Within DSH, C8H22N2O20 (space group P-1) (at 1.5 GPa) (remark: doubtful: the cell's symmetry or starting geometry may have kept it from a lower structure) is found to have a computed band gap of 7.50 eV. Experimentally, C8H22N2O20 (P-1) at ambient pressure has an optical gap of 4.01 eV. trigonal AuPd2CuSn2 (space group P3m1, #156) (uniaxial strain ε = +1% along [1-100]) was studied in HSE06, where its computed band gap equals 0.00 eV. Within rev-vdW-DF2, hexagonal platinum ditelluride (PtTe2) (space group P6_3/mmc, #194) is found to have a computed band gap of 0.00 eV. Experiment gives PtTe2 (layered 1T, P-3m1) a band gap of 0.5 eV (monolayer, scanning tunneling spectroscopy). monoclinic BeAs2 (space group C2/c, #15) was studied in r2SCAN, where its computed band gap equals 0.62 eV. Ca2Pt2GaSn3 (space group Cm) was studied in optB88-vdW, where its computed band gap equals 0.00 eV. trigonal ordered MoS0.5Se1.5 (space group P3m1, #156) was studied in DD-r2SCANH, where its computed band gap equals 1.18 eV. Within PBEsol, monoclinic SnSeO5 (space group C2/c, #15) is found to have a computed band gap of 1.83 eV. orthorhombic dicobalt carbide (Co2C) (space group Pnnm, #58) (uniaxial strain ε = +0.8% along [001]) was studied in r2SCAN, where its computed band gap equals 0.00 eV. K4LiCuAsBi (space group Cm) was studied in HSE06, where its computed band gap equals 1.27 eV. Ni2Se (space group Cmcm) was studied in HSE06, where its computed band gap equals 0.00 eV. Within r2SCAN, tetragonal MnFe4Al3 (space group P4/mmm, #123) (uniaxial strain ε = +2% along [001]) (remark: doubtful: it relaxed to a cell whose proportions differ from the given one's by over 8%) is found to have a computed band gap of 0.00 eV. tetragonal ordered GaP0.25As0.25Sb0.5 (space group I-42m, #121) was studied in HSE06, where its computed band gap equals 1.03 eV. Cu2ZnSnSe2Te2 (space group C2) (+2.25% uniaxial strain along [001], other dimensions held) was studied in HSE06, where its computed band gap equals 0.52 eV. monoclinic Ag3LaGa2O6 (space group C2/m, #12) (uniaxial strain ε = +1% along [100]) was studied in LDA, where its computed band gap equals 1.02 eV. ZrPtAl (space group P-62m) was studied in HSE12s+SOC, where its computed band gap equals 0.00 eV. Within LDA, orthorhombic W2MoGe6 (space group C222, #21) is found to have a computed band gap of 0.00 eV.